DFT results

According to phonons alone in r²SCAN, at 300 K, Al2Rh3Zn (P-3m1) has an electron λ_mfp (300 K, r2SCAN) of 52.6 nm.

According to strained cells' levels (r²SCAN, without spin-orbit coupling), Bi2S2Se (R-3m) (temperature: 300, bands: hse06, carriers: electrons, doping: 19) has an electron deformation potential of 3.9 eV.

According to r²SCAN+rVV10, mixed-valence perovskite AuBr3Cs has a cell volume per atom of 33.2 Å³ per atom.

At the GGA-PBEsol level, GePbS4Sr (Ama2) shows a formation energy per atom of -0.97 eV atom⁻¹.

According to G0W0 with spin-orbit coupling, P2S6SbTl (P21) has a calculated VBM–CBM gap of 2.96 eV. In experiments on it, the band gap is 2.34 eV (powder, diffuse reflectance).

At the r²SCAN level, Ge3Hg3O17Si5 (P1) shows a cell volume per atom of 16.3 Å³ per atom.

At the r²SCAN level, Li2Ba2CeO5 (C2/m) shows a volumetric mass density of 5.61 g/cc, an energy relative to competing phases of 1 meV/atom and a cohesive energy of 5.41 eV atom⁻¹.

According to r²SCAN+rVV10, CaCd3O4 (Pm-3m) has a cell volume per atom of 13.0 Å³ per atom.

According to GGA-PBEsol, CRu3Th (Pm-3m) has an intrinsic resistivity at 300 K of 10.7 μΩ-cm.

At the r²SCAN level, IrLaP (P63/mmc) shows a calculated VBM–CBM gap of 0.00 eV. In the lab, IrLaP (I41md) shows a band gap of 0 eV (a metal, no gap).

According to r²SCAN+rVV10, barium hexaselenodiphosphate(IV) (P21/c) has a lowest optical phonon frequency at Γ of 45 cm-1 and a highest optical phonon frequency for q → 0 including the nonanalytic term of 482 cm-1.

According to r²SCAN+rVV10, Sc2Zn5 (P4/mbm) has a cell volume per atom of 18.3 Å³ per atom.